Q: What does CCSD(T)//ωB97X-D3(BJ) give for gaseous PtI3 (name: platinum triiodide) (remark: not checked against measurements; probably a little low, as the bonds to iodine come out too short)?
A: The EA_vert is 3.66 eV.

Task: estimate the rev-vdW-DF2 result for Mo(100) with one Mo atom 4.6 Å below the surface replaced by Pt (remark: this method missed its lab check on pure metals).
Answer: substitutional formation energy E_form (Pt supplied by solid platinum, Mo removed to solid molybdenum) 0.15 eV

Task: estimate the LAK on r2SCAN geometries result for an O atom (bonded to 4 In; 3.92 Å from the defect) at an O vacancy (charge 0; the missing O was bonded to 2 In and 1 Ga; nearest metals Ga at 1.2 Å, In at 1.8 Å, In at 2.6 Å, Ga at 3.3 Å and Zn at 3.6 Å) in low-density a-InGaZnO4 model with ρ = 5.53 g·cm⁻³ (remark: such values missed their lab check; a learned potential made the glass).
Answer: oxygen-17 quadrupolar coupling C_Q -1.75 MHz

Task: estimate the RPBE result for B2 ScCu (space group Pm-3m).
Answer: unit-cell edge length a 3.297 Å
In experiments on it, a = 3.257 Å (experimental lattice constant quoted from earlier work).

Task: estimate the transition-state theory on optB88-vdW//r2SCAN+rVV10 result for the reaction Ru(EtCp)(dmpd) → Ru(dmpd)* + EtCp* (Ru(EtCp)(dmpd) = (2,4-dimethylpentadienyl)(ethylcyclopentadienyl)ruthenium) at a full inhibitor layer of butylphosphonic acid (bound by BuPO3H2 → PC4H10O3* + ½ H2; 5.6 per nm²), less one molecule per cell, on clean TiN(100) (1.78 nm² supercell, gas pressure 10 Pa) (remark: not checked against measurements; a surface atom is drawn up, over an unknown barrier; from a constrained structure, not a true saddle; its electronic state is in doubt; the top may be a constrained point on the way into the layer; with estimated vibrations).
Answer: decadic logarithm of the rate coefficient in s⁻¹ for reaction out of the adsorbed state at 250 °C -67.8

Task: estimate the HSE06 result for interstitial Rh in 4H-SiC (space group P63mc) (net spin 2 μB at charge +1 and 1 μB at charge 0, in a metastable form at charge +1) (remark: the carrier changes its orbital on the way; from an extrapolated curve; such barriers missed their lab check, and real ones can be far lower).
Answer: classical barrier for hole capture at charge state 0 (configuration-coordinate diagram) 0.13 eV

Task: estimate the PBEsol on r2SCAN geometries result for molybdenum interstitial in amorphous Si4O5N2 (averaged over the lowest-energy site in each cell) (remark: not checked against measurements; a learned potential made the glass; inside a band).
Answer: (2+/3+) charge transition level above the VBM -0.07 eV

Task: estimate the HSE06 result for Mn on Si's site in beta-Si3N4 (space group P63/m) (charge 0, spin 3/2, about Cs symmetry, nucleus: N with 2 Si at 1.72 Å and 1 Mn at 1.83 Å, 1.83 Å from the atom with the most spin).
Answer: Np↑ − Np↓ in the atom's PAW sphere -0.017 electrons

Task: estimate the HSE06 ΔSCF on r2SCAN+rVV10 geometries result for a surface Zn atom (bonded to 3 O; 1.0 Å below the adsorbate-free surface's top heavy atom) beside the adsorbed product of the step Hf(NEtMe)4 → Hf(NEtMe)3* + NEtMe* on bare wurtzite ZnO(10-10) surface (surface coverage 0.75 nm⁻²) (remark: its lab check passed, but had no case like this; its calibration, in a metal, may not carry over; the product may have lower forms).
Answer: Zn 2p3/2 binding energy (referenced to the vacuum level of the adsorbate-free surface, calibrated to one measured line) 1026.92 eV

Q: What does transition-state theory on optB88-vdW//r2SCAN+rVV10 give for MoO2Cl2 adsorbed on a full inhibitor layer of isopropanol (bound by iPrOH + OH* → C3H7O* + H2O; 3.6 per nm²) on amorphous Al2O3 with 7.2 OH/nm² (A = 1.11 nm² per cell) (remark: not checked against measurements; one patch of a glass that a learned potential made; the slab has a lower form; with estimated vibrations)?
A: The log10 of the molecular desorption rate constant in s⁻¹ at 250 °C is 13.0.

Task: estimate the RPBE//rev-vdW-DF2 result for the reaction SiCl* → Cl* + Si* on Si-terminated hexagonal MoSi2(10-11) (remark: not checked against measurements).
Answer: energy change of the surface reaction, each species adsorbed on its own 0.00 eV

Task: estimate the PBEsol result for [1-210](30-34) STGB of hcp Ti (remark: the same calculation in r2SCAN missed its lab check).
Answer: γGB 0.620 J m⁻²

Q: What does r2SCAN on r2SCAN+rVV10 geometries give for a missing O atom at the 180° domain boundary on (100) in tetragonal PbTiO3 (strained to match SrTiO3 in a and b, defect carrying charge +2 at (0.5, 0, 0.5) in units of the non-polar parent's lattice vectors, sheet density of one defect per 65 Å² of wall, wall translated with a flat profile) (remark: not checked against measurements)?
A: The energy barrier for moving the defect-free domain wall over the same wall area is 0.331 eV.

Q: What does ωB97M-V//PBE0-D3(BJ) give for the gas-phase reaction Si(CH3)3(OH) → Si(CH3)2(O) + CH4 (remark: not checked against measurements)?
A: The molar enthalpy of reaction at 298 K is 165.0 kJ/mol.

Task: estimate the r2SCAN+rVV10 on rescaled PBEsol geometries result for the open step along [11-2] on the (111) surface of CoSi2 (fluorite structure, unreconstructed, terrace ending in a whole Si-Co-Si layer, one layer high, from the vicinal (375) surface with terraces 9.4 Å wide, second lowest-energy edge termination in PBEsol at midway chemical potentials, whose least coordinated atom is Si with 5 neighbours, stoichiometric) (remark: such dipoles came out smaller than the few measured ones).
Answer: step-edge dipole p_step per unit cell along the step (positive if the work function drops) 0.475 D

Task: estimate the PBE0-D3(BJ)//ωB97X-D3(BJ) result for the gas-phase dissociation Ru(CO)3(PMe3) → Ru(CO)3 + PMe3 (remark: not checked against measurements).
Answer: 0 K bond dissociation energy 2.23 eV

Task: estimate the transition-state theory on ωB97M-V//r2SCAN+rVV10 result for bis(ethylcyclopentadienyl)ruthenium adsorbed on a full inhibitor layer of butanoic acid (bound by nPrCOOH + OH* → C4H7O2* + H2O; 3.4 per nm²) on amorphous SiO2 with 4.1 OH/nm² (A = 1.45 nm² per cell) (remark: not checked against measurements; one patch of a glass that a learned potential made; the slab has a lower form; with estimated vibrations).
Answer: molecular desorption activation energy from the local Arrhenius slope at 250 °C 0.88 eV, log10 of the molecular desorption rate constant in s⁻¹ at 150 °C 7.7, log10 of the molecular desorption rate constant in s⁻¹ at 250 °C 9.8 and log10 of the molecular desorption rate constant in s⁻¹ at 350 °C 11.1

Task: estimate the PBEsol on rescaled r2SCAN geometries result for an added oxygen atom in amorphous WSi2 (in one cell, at the highest saddle of the easiest endless path, with nearby atoms Si 1.63, W 2.09, Si 2.14 Å away, without zero-point energy) (remark: not checked against measurements; for H in metallic glasses such barriers are mostly above the measured ones; a learned potential made the glass).
Answer: energy barrier to permeation per permeating atom measured from gas-phase O2 (S = 1) -0.56 eV and activation barrier for diffusion 2.27 eV

Task: estimate the r2SCAN+rVV10 result for the reaction OH* + CF3COOH → O2CCF3* + H2O (surface group's replacement) on hydroxylated (111) surface of bixbyite-type In2O3, bearing 3.4 bridging OH groups per square nanometre (A = 1.78 nm² per surface cell) (remark: not checked against measurements; no saddle was found; the product isn't quite the equation's).
Answer: Ea from the start of the path 0.00 eV and energetic span δE, max(Ej − Ei) with state j after state i, desorption included 1.01 eV

Task: estimate the DD-r2SCAN result for the platinum-hydrogen pair (Pt(Si)–H(i)) in diamond cubic Si (space group Fd-3m) (total spin moment of 0 μB in the +1 charge state and 1 μB in the 0 charge state) (remark: other motions may carry the capture; such barriers missed their lab check, and real ones can be far lower).
Answer: Marcus-theory energy barrier to hole capture, initial charge 0 0.04 eV

Task: estimate the r2SCAN + a Boltzmann size-effect model result for B2 MgAu (space group Pm-3m) (averaged over orientations, single crystal with fully diffuse surfaces) (remark: not checked against measurements; its bulk resistivity comes from a calculation that missed its lab check).
Answer: square-wire resistivity at 295 K and 5 nm linewidth 23.4 micro-ohm cm, square-wire resistivity at 295 K and 10 nm linewidth 14.5 micro-ohm cm, square-wire resistivity at 295 K and 20 nm linewidth 9.99 micro-ohm cm and square-wire resistivity at 295 K and 50 nm linewidth 7.32 micro-ohm cm

Task: estimate the r2SCAN on r2SCAN+rVV10 geometries result for a free-standing (100) film of 2 cation layers cut from antipolar orthorhombic (Pbca) Hf0.5Zr0.5O2 (indexed on a 10.0 × 5.2 × 5.1 Å cell, Hf and Zr in alternate planes, bare) (remark: not checked against measurements).
Answer: specific surface energy (mean of both faces) 1.83 J m⁻², energy measured from that of the bulk P21/c monoclinic structure 1553.1 meV per cation, polymorph energy of the bulk from which the slab was cut, measured from the monoclinic (P21/c) bulk 40.9 meV per cation and abs(E_vac(top face) − E_vac(bottom face)) 0.00 eV

Task: estimate the r²SCAN result for interstitial C at the asymmetric 52.2° grain boundary (3 -4 0)/(2 -11 10) (Σ75) in CsCl-type RuAl (site ranked 89 of 125 from the most stable by a learned potential, 0.75 solute atoms per nm²).
Answer: smallest distance between an carbon atom and any ruthenium atom 1.80 Å and volume of the Voronoi polyhedron around the C solute 9.5 Å^3

Task: estimate the r2SCAN on r2SCAN+rVV10 geometries result for intact adsorbed RuCp2 on clean AlN(10-10) (surface coverage 1.08 nm⁻²) (remark: partly dissociated, with a bond stretched by over 18%).
Answer: ΔE_vac (adsorbate-covered minus adsorbate-free surface) -1.15 eV

Q: What does LAK + Boltzmann transport with a constant relaxation time give for Y3Pd2Si3 (yttrium palladium silicide) (space group Cmcm) (r2SCAN-optimized geometry with lattice parameters a < b < c) (remark: the same calculation in r2SCAN missed its lab check on Hall coefficients for a constant mean free path; so anisotropic that a polycrystal's value can lie far from the mean)?
A: The ordinary RH at 295 K (H ∥ a, low-field limit, negative if electron-like) is -8.21 ×10⁻¹⁰ m³/C, the ordinary RH (B ∥ b, B → 0, 295 K) is 7.51 ×10⁻¹⁰ m³/C, the ordinary part of the weak-field Hall coefficient at 295 K for H//c (RH < 0 if electron-like) is 10.2 ×10⁻¹⁰ m³/C and the direction-averaged initial slope dρ_H/dB of the ordinary Hall resistivity at 295 K (negative if electron-like) is 3.18 ×10⁻¹⁰ m³/C.

Q: What does r2SCAN+rVV10 + harmonic transition-state theory on rescaled r2SCAN geometries and vibrations give for H(i) diffusion in intermetallic PtAl2 (space group Fm-3m) (H2 pressure of 1 bar, dilute-solution approximation, neglecting tunneling and compound formation) (remark: not checked against measurements; the saddle has a very soft mode, so its vibrations are rough)?
A: The log10 P (permeability in atoms/m/s, T = 100 °C) is 8.2, the log10 P (permeability in atoms/m/s, T = 400 °C) is 13.4 and the log10 P (permeability in atoms/m/s, T = 800 °C) is 15.8.

Task: estimate the ωB97M-V//ωB97X-D3(BJ) result for the gas-phase ion-pair formation e⁻ + BF(OH)2 → B(OH)2⁺ + F⁻ + e⁻ (remark: not checked against measurements).
Answer: thermochemical reaction threshold ΔE(0 K) 10.56 eV

Task: estimate the r2SCAN-D4//ωB97X-D3(BJ) result for the gas-phase dissociative electron attachment e⁻ + Zr(MeCp)2Me(OMe) → Zr(MeCp)Me(OMe) + MeCp⁻ (remark: not checked against measurements).
Answer: thermochemical reaction threshold ΔE(0 K) 2.19 eV

Task: estimate the HISS result for N_O in amorphous In-Ga-Zn-O (In:Ga:Zn = 4:1:1) (first shell of the O site before the defect is introduced: Zn at 2.02 Å, In at 2.16, 2.16 and 2.39 Å) (remark: a learned potential made the glass; not checked against measurements, and a related check on crystals missed; one site in one model).
Answer: energy change on filling the oxygen vacancy from ½N2 (charge 0 before and -1 after, Fermi level at the conduction band edge, negative if favourable) -0.02 eV and energy change on filling the oxygen vacancy from ½N2 (charge +2 before and -1 after, Fermi level at the conduction band edge, negative if favourable) -0.05 eV

Q: What does harmonic transition-state theory on r2SCAN+rVV10//rev-vdW-DF2 give for the reaction Ni(CH3CH(CH3)NC(CH3)NC(CH3)CH3)(iPr-amd)* → Ni(iPr-amd)* + CH3CH(CH3)NC(CH3)NC(CH3)CH3* on Al/Ni-terminated NiAl(110) (iPr-amd: N,N'-diisopropylacetamidinate) (remark: the same calculation in rev-vdW-DF2 missed its lab check on barriers)?
A: The log10 of the forward rate constant in s⁻¹ at 200 °C is 3.5, the log10 of the forward rate constant in s⁻¹ at 300 °C is 5.5, the log10 of the forward rate constant in s⁻¹ at 400 °C is 6.8 and the log10 of the reverse rate coefficient in s⁻¹ per surface site at 300 °C, for unit coverages of the reacting species is 1.7.

Q: What does rev-vdW-DF2//PBE0-D3(BJ) give for the gas-phase reaction CH3NHCN → CH2NCN + H2 (remark: not checked against measurements)?
A: The molar enthalpy of reaction at 298 K is 107.9 kJ/mol.

Q: What does ωB97M-V//ωB97X-D3(BJ) give for gaseous Ni(CO) (name: carbonylnickel)?
A: The Ni-centred 4s character of the orbital holding the additional electron in the structurally relaxed anion is 45 %, the C-centred 2s character of the orbital holding the additional electron in the structurally relaxed anion is 10 %, the Ni-centred 3d character of the orbital holding the additional electron in the structurally relaxed anion is 8 %, the proportion of the added electron's orbital lying outside the occupied shells of the free atoms at the optimized anion geometry is 38 % and the RMS radius of the excess-electron orbital in the relaxed anion is 2.4 Å.